DFT results

Crystal & Space group & Case & Functional & Remark & Result & measured \\
\hline
WMoSn & I4/mmm & - & SevenNet-0 (machine-learned potential) & doubtful: it relaxed to a cell whose proportions differ from the given one's by over 8% & lowest optical phonon at the zone centre (negative if imaginary) -25.88 cm⁻¹ & - \\
InNi$_{3}$ & I4/mmm & - & r²SCAN & - & volume 12.6 Å³ per atom & - \\
Ga$_{2}$VTa & Amm2 & under biaxial strain of +1.6% in the (001) plane, other dimensions fixed & HSE & without LO-TO splitting & highest zone-center phonon 296 cm⁻¹ & - \\
ordered HgS$_{0.25}$Se$_{0.25}$Te$_{0.5}$ & I-42m, No. 121 & +2.4% uniaxial deformation along [110] & r²SCAN & - & mean transverse strain -0.877 % & - \\
Sc$_{3}$Sb$_{2}$Se & Immm & -3.6% [100] uniaxial strain & r²SCAN & - & density of states within about 0.2 eV of the Fermi level 0.361 states/eV per atom; energy relative to the unstrained cell 9.823 meV/atom; uniaxial stress, positive in tension -3.711 GPa & - \\
PtMg & P4/mmm & - & r²SCAN & - & lowest optical phonon at the zone centre (negative if imaginary) 238.8 cm⁻¹ & - \\
Ga$_{4}$MgP$_{4}$S & R3m & - & PET-MAD-S 1.6 (machine-learned potential) & - & bulk modulus 73 GPa & - \\
Au$_{2}$ScMg & Fm-3m & - & HSE & doubtful: it includes the strain energy of another functional's geometry & formation energy -0.76 eV per atom & - \\
CoRuVSi$_{3}$ & R3m & (0001) biaxial strain, ε = -1% & GGA-PBEsol & without LO-TO splitting & highest zone-center phonon 377 cm⁻¹ & - \\
Si$_{5}$C & P3m1 & in the unit cell of Ge$_{5}$C & PET-OMat-S (machine-learned potential) & - & lowest optical phonon at the zone centre (negative if imaginary) 116.9 cm⁻¹ & - \\
Cu2SnCl6 & R3 & -1.5% biaxial strain in the (0001) plane & r2SCAN+D3(BJ) & - & lowest optical phonon at the zone centre (negative if imaginary) 65.37 cm⁻¹ & - \\
PtFrH & Cmcm & - & optB88-vdW & - & electron effective mass 0.38 electron masses & - \\
tin & Cmcm & - & HSE & - & theoretical smallest direct gap 0.459 eV & Sn (Fd-3m): band gap = 0 eV (at an unstated temperature) \\
SrPb$_{2}$BaO$_{4}$ & Cmmm & - & MACE-MPA-0 (machine-learned potential) & - & elastic Debye temperature 274.2 K & - \\
CuNa$_{2}$SbS$_{4}$ & I-42m & - & GGA-PBEsol & - & formation energy -0.53 eV per atom & - \\
Al$_{2}$In$_{2}$N$_{3}$As & Cm & - & GGA-PBEsol & - & formation energy -0.37 eV per atom & - \\
InTi$_{4}$C$_{2}$S & P-6m2 & - & GGA-PBEsol & - & lowest optical phonon at the zone centre (negative if imaginary) 81.53 cm⁻¹; resistivity from phonons at 300 K (in the basal plane) 13.80 μΩ cm; resistivity from phonons at 300 K (along c) 32.13 μΩ cm; electron-phonon coupling constant λ 0.139; electrons' mean free path at 300 K 14.58 nm & - \\
KTl2InF4 & Pm & - & GGA-PBEsol & doubtful & lattice constant c 5.861 Å & - \\
ScRh3B2 & P6/mmm & - & r2SCAN+SOC & - & volume 12.6 Å³ per atom & - \\
CuAuCs$_{2}$Se$_{2}$ & C2/m & - & r2SCAN+D3(BJ)-ATM & - & theoretical band gap 1.71 eV & - \\
Hf$_{4}$CN$_{2}$ & I4/mmm & - & GGA-PBEsol & - & elastic constant C33 394.3 GPa; elastic constant C44 131.4 GPa; Poisson's ratio (Hill average) 0.268; longitudinal speed of sound in a polycrystal 5.419 km/s; transverse speed of sound in a polycrystal 3.051 km/s; elastic Debye temperature 426.4 K & - \\
ZnHf$_{2}$N & R-3m & (0001) biaxial strain, ε = +2.4% & PET-OMat-S (machine-learned potential) & without LO-TO splitting & highest zone-center phonon 492 cm⁻¹ & - \\
Xe & P63/mmc & at 1.5 GPa & sX-LDA & - & theoretical band gap 7.02 eV & Xe (Fm-3m) at ambient pressure: band gap = 9.3 eV (exciton series limit in absorption and reflection) \\
AgK$_{2}$Sb & Cmcm & -2.25% [100] uniaxial strain & HSE & - & theoretical band gap 1.66 eV & - \\